First-principles data

## IrNiSi2 (Pmc21)
LDA results
remark: doubtful: it includes the strain energy of another functional's geometry
E$_f$: -0.6 eV atom⁻¹

## magnesium germanium nitride (P3m1)
PBEsol results
remark: doubtful
E$_f$: -0.5 eV atom⁻¹

## WRuIrPt (Pmm2)
r2SCAN results
E$_f$: -0.2 eV atom⁻¹

## ordered Sc$_{0.25}$In$_{0.25}$Al$_{0.5}$N (Pm)
MACE-MPA-0 (machine-learned potential) results
E$_f$: -1.1 eV atom⁻¹

## HfZrVN$_3$ (P3m1)
PET-OMat-S (machine-learned potential) results
E$_f$: -1.5 eV atom⁻¹

## ordered Sn$_{0.4}$Ge$_{0.2}$Si$_{0.4}$ (R3m)
PW91 results
E$_f$: 0.1 eV atom⁻¹

## Al$_2$Sn$_2$O$_7$ (C2/m)
vdW-DF-C09 results
remark: doubtful: it relaxed to a cell whose proportions differ from the given one's by over 8%
E$_f$: -2.0 eV atom⁻¹

## TaTi2C3 (Immm)
SCAN results
remark: doubtful: it includes the strain energy of another functional's geometry
E$_f$: -1.0 eV atom⁻¹

## Ba$_3$HfSn$_2$O$_9$ (Cmmm)
PBE results
E$_f$: -2.6 eV atom⁻¹

## Mn$_2$Fe$_5$CoB$_4$ (Pm)
PET-OMat-S (machine-learned potential) results
E$_f$: -0.3 eV atom⁻¹

## Mg$_5$Zn$_2$O$_7$ (R$\bar{3}$m)
PBEsol results
E$_f$: -2.4 eV atom⁻¹

## PtIn$_2$ (Fm$\bar{3}$m)
WC results
remark: doubtful: it includes the strain energy of another functional's geometry
E$_f$: -0.5 eV atom⁻¹

## ordered Si$_{2.75}$Ge$_{0.25}$N$_4$ (P1)
SevenNet-l3i5+D3(BJ) (machine-learned potential) results
E$_f$: -1.2 eV atom⁻¹

## Bi2TiAlO6 (Amm2)
PBEsol results
E$_f$: -2.1 eV atom⁻¹

## TaPtS$_4$ (P2/m)
PBE+D3(BJ) results
E$_f$: -0.7 eV atom⁻¹

## PbZn4S5 (I4/mmm)
PBEsol results
E$_f$: -0.4 eV atom⁻¹

## MgAlSe2I (P2/m)
r2SCAN results
remark: doubtful: it includes the strain energy of another functional's geometry
E$_f$: -0.9 eV atom⁻¹

## IrPt$_3$Ni$_4$Si$_8$ (Pm)
SevenNet-0 (machine-learned potential) results
E$_f$: -0.6 eV atom⁻¹

## Li$_3$Cu$_5$ (P3m1)
WC results
remark: doubtful: it includes the strain energy of another functional's geometry
E$_f$: 0.0 eV atom⁻¹

## TiVO$_4$ (C2/c)
revPBE results
remark: doubtful: it includes the strain energy of another functional's geometry
E$_f$: -2.6 eV atom⁻¹

## BeZnSe$_2$ (P3m1)
PBE+D3(BJ) results
E$_f$: -0.7 eV atom⁻¹

## AuSb$_2$GaSe$_5$ (P3m1)
PET-OMat-S (machine-learned potential) results
remark: doubtful: it includes the strain energy of another functional's geometry
E$_f$: -0.2 eV atom⁻¹

## Cs3Rb5O4 (Cm), Cm order with 42% unlike pairs
SevenNet-0 (machine-learned potential) results
remark: doubtful: it relaxed to a cell whose proportions differ from the given one's by over 8%
E$_f$: -1.0 eV atom⁻¹

## ordered In$_{0.5}$Al$_{0.5}$Sb (P3m1)
PBE results
E$_f$: -0.1 eV atom⁻¹

## Ho6Hf3Fe4P (P63/mmc)
PBE results
E$_f$: -0.1 eV atom⁻¹

## CaF2-type nickel disilicide
PET-OMat-S (machine-learned potential) results
E$_f$: -0.4 eV atom⁻¹
lab value: formation enthalpy -86.5 kJ/mol, or -0.299 eV/atom (298 K)

## MoAl2 (Fm-3m)
PBEsol results
E$_f$: 0.5 eV atom⁻¹

## SrNi$_2$Ge$_2$ (I4/mmm)
PBEsol results
E$_f$: -0.5 eV atom⁻¹

## ordered ZnIn$_{0.5}$Al$_{1.5}$O$_4$ (Cm)
PBE+D3(BJ) results
remark: doubtful: it includes the strain energy of another functional's geometry
E$_f$: -2.3 eV atom⁻¹

## C14 TiZn$_2$
PBE results
remark: doubtful: it includes the strain energy of another functional's geometry
E$_f$: -0.2 eV atom⁻¹

## iron platinum (R$\bar{3}$m)
r2SCAN results
remark: doubtful: it includes the strain energy of another functional's geometry
E$_f$: -0.2 eV atom⁻¹
lab value: FePt (P4/mmm): formation enthalpy -45.9 kJ/mol (give or take 0.02)

## Al4As3Sb (Amm2)
vdW-DF-C09 results
E$_f$: -0.4 eV atom⁻¹